Simulation summary

When Si0.5Ge0.5 (alloy, amorphous) is measured, the optical gap is 1.45 eV (film, hydrogenated a-Si,Ge:H, about 50 at.% Ge, glow discharge, Tauc plot). We ran HSE06 on GeSi (P-3m1) (+2.4% biaxial strain in the (0001) plane) and found that its calculated band-gap energy is 0.57 eV.
When AgInAsCl (P3m1) (+2% biaxial strain in the (0001) plane) is calculated with r2SCAN+rVV10, the strain energy is 5.279 meV/atom and the ⟨σ∥⟩ (tension positive) is 1.568 GPa.
We ran LAK on CMoNTa (R3m) and found that its volume per atom is 11.1 Å^3/atom.
When CuInSe2 (I-42d) is measured, the volume is 24.24 Å³/atom (diffraction). We ran PBE on alpha-copper indium diselenide and found that its volume per atom is 25.5 Å^3/atom.
When GaInSb2 (P3m1) is calculated with PET-OMAD-S (machine-learned potential), the elastic tensor component C44 is 18.97 GPa, the isotropic Poisson ratio (VRH) is 0.290, the calculated Vickers hardness (empirical relation) is 3.227 GPa, the longitudinal wave speed cL in a polycrystal is 3.580 km s⁻¹, the transverse sound velocity vt of the polycrystalline aggregate is 1.948 km s⁻¹ and the Debye temperature from elastic constants is 204.7 K.
We ran PBE on Ru3W (P6_3/mmc) and found that its density of states within about 0.2 eV of the Fermi energy is 1.027 states/eV per atom.
We ran LDA on CS2Zr2 (I4/mmm) (remark: doubtful: it includes the strain energy of another functional's geometry) and found that its heat of formation is -0.90 eV atom⁻¹.
We ran LDA on GeO8SiZr2 (I-4) and found that its unit-cell parameter a is 4.778 Å, its c lattice constant is 10.40 Å, its crystal density is 5.750 g/cm3, its ⟨dNN⟩ is 1.780 Å, its shortest Zr–X distance (X in the first shell) is 2.100 Å and its d_max from Zr to its first coordination shell is 2.275 Å.
We ran r2SCAN on Co4NiSi10 (Immm) (at 2 GPa) and found that its d_max from Si to its first coordination shell is 2.674 Å and its ΔV/V is -1.002 %.
When CuNaSe (P4/nmm) (+2% uniaxial strain along [110], other dimensions held) is calculated with PBEsol, the lowest ω_opt(Γ) (< 0 if imaginary) is 42.07 cm⁻¹.
When B4GeZn (Pmmm) (at 6 GPa) is calculated with r2SCAN, the volume per atom is 9.3 Å^3/atom.
Measurements on Mo0.25W0.75S2 (alloy, P63/mmc) find a band gap of 2.27 eV (1 layer, 300 K, scanning tunnelling spectroscopy). When MoS8W3 (Pmm2) (-1.2% biaxial strain in the (010) plane) is calculated with GW (G0W0 from PBE), the calculated band-gap energy is 1.28 eV.
We ran LDA on O9Si3Y2 (P6_3/mcm) (remark: doubtful) and found that its hole effective mass mh* harmonically averaged over directions is 3.382 m_e.
We ran r2SCAN on Ca2In2O5 (Ima2) (+1% biaxial strain in the (001) plane) (remark: doubtful) and found that its hole effective mass mh* harmonically averaged over directions is 0.909 m_e.
We ran MACE-MPA-0 (machine-learned potential) on Hf2O10Sn3 (Cmmm) and found that its lowest ω_opt(Γ) (< 0 if imaginary) is 62.12 cm⁻¹.
We ran WC on Al3As2Sb (P3m1) (+1% biaxial strain in the (0001) plane, other dimensions held) (remark: doubtful: the gap is so narrow that the bands may be inverted) and found that its average electron effective mass is 0.19 m_e.
When a 2D sheet of H2O2Zn is calculated with r2SCAN (remark: doubtful), the hole effective mass mh* harmonically averaged over directions is 1.308 m_e.
When Ba2SrTi3O9 (Pmm2) is calculated with PBE, the unit-cell parameter a is 3.969 Å, the b lattice parameter is 11.91 Å, the c lattice constant is 4.146 Å and the crystal density is 5.508 g/cm3.
When Li2O6SbTa (R3) is calculated with LDA, the hole effective mass mh* harmonically averaged over directions is 2.107 m_e.
We ran PBE+D3(BJ) on AlB2N3 (P6_3/mmc) (at 6 GPa) (remark: doubtful) and found that its hole effective mass mh* harmonically averaged over directions is 2.749 m_e.
When AlGa3N3Sb (P3m1) (on the lattice of Ga3AlN3As) is calculated with PBE, the ⟨dNN⟩ is 2.045 Å and the mean Sb-site bond distance (CN = 4) is 2.648 Å.
When FeNi2Sn3 (Cmmm) is calculated with PBE, the lowest ω_opt(Γ) (< 0 if imaginary) is 89.20 cm⁻¹.
When unstrained KI (NaCl structure, Fm-3m) is measured, the static permittivity is 4.94. When KI (potassium iodide) (Pm-3m) (+2.4% biaxial strain in the (110) plane) is calculated with PBEsol, the ε(0) is 10.7.
When CdMg2O3 (I-4m2) is calculated with PBE, the volume per atom is 13.7 Å^3/atom.